{"compound": "ordered Zr0.5Hf0.5O2", "space_group": "#119", "method": "MACE-MPA-0+D3(BJ) (machine-learned potential)", "remark": "without LO-TO splitting", "highest phonon wavenumber at q = 0 (without LO–TO splitting) [cm^-1]": 569}
{"compound": "Cu2GaO4Sc", "space_group": "#164", "method": "MACE-MPA-0 (machine-learned potential)", "C44 [GPa]": 25.56, "Poisson's ratio ν_H in the Hill approximation": 0.344, "aggregate compressional wave velocity V_P [km/s]": 6.120, "transverse acoustic velocity v_T in polycrystalline form [km/s]": 2.984, "elastic-constant Debye temperature T_D [K]": 431.0}
{"compound": "ordered Sc0.5In0.5N", "space_group": "#123", "system": "shear strain of +1.12% between the [100] and [001] directions", "method": "GW (G0W0 from PBE)", "calculated energy band gap [eV]": 1.10}
{"compound": "AgO3V", "space_group": "#227", "method": "r2SCAN", "atomic volume [Å^3/atom]": 12.0, "experiment": "AgO3V (C2/c): volume 14.08 Å³/atom (diffraction)"}
{"compound": "FeRuTa2", "space_group": "#123", "method": "MACE-MPA-0 (machine-learned potential)", "wavenumber of the lowest-lying optical phonon at the Brillouin zone centre (negative if imaginary) [cm^-1]": 87.32}
{"compound": "rhombohedral BaTiO3", "space_group": "R3m", "method": "WC", "remark": "doubtful", "hole conductivity effective mass (directional harmonic mean) [m₀]": 1.185}
{"compound": "Al4In2NSb5", "space_group": "#156", "system": "at 4.5 gigapascals", "method": "PBEsol", "volume strain ε_V [%]": -7.321}
{"compound": "Mg2O5Sn3", "space_group": "#160", "method": "SevenNet-0+D3(BJ) (machine-learned potential)", "atomic volume [Å^3/atom]": 15.4}